Within r²SCAN, GeMgO3 (#8) is found to have a theoretical band gap of 0.55 eV. Experiment gives GeMgO3 (Pbca) an optical gap of 5.68 eV (polycrystal, 295 K, diffuse reflectance).
Al6As6GaP (#44) was studied in PBE+D3, where its theoretical smallest direct gap equals 1.467 eV.